[r²SCAN+rVV10] tin disulfide (space group #166) (remark: doubtful): cell length c = 20.06 Å
[HSE06+D3] SeTe2 (space group #160), at 0.5 GPa: computed E_gap = 0.80 eV
[DFT (r2SCAN)] LaTiNO2 (space group I212121), +1% biaxial strain in the (001) plane: E_strain = 2.822 meV/atom, mean in-plane stress (negative in compression) = 3.915 GPa
[mBEEF] C16H24B2P2 (space group #2), at 1 GPa: electron effective mass m* = 2.27 m_0
[mBEEF] lead iron tantalate (space group #25), -1% uniaxial strain along [001] (remark: not the ground state): largest on-site spin moment = 4.142 Bohr magnetons; vs measured: unstrained Pb2FeTaO6 (alloy, R3m): ordered moment 3.08 μB (for Fe, 10 K, neutron powder diffraction)
[hybrid DFT (HSE06)] La6MoO12 (space group R-3) (remark: doubtful): electron effective mass m* = 4.75 m_0
[DD-r²SCANH] Ca3In2O6 (space group #139): computed min. direct gap = 4.627 eV
[PET-MAD-S 1.6 (machine-learned potential)] B7N4P3 (space group #119): second-order elastic constant C44 = 262.5 GPa, polycrystalline Poisson's ratio ν (Hill average) = 0.162, empirical Vickers hardness estimate = 32.62 GPa, isotropic aggregate VP = 12.78 km/s, transverse wave speed cT in a polycrystalline solid = 8.112 km/s, Debye temperature derived from elastic moduli = 1322 K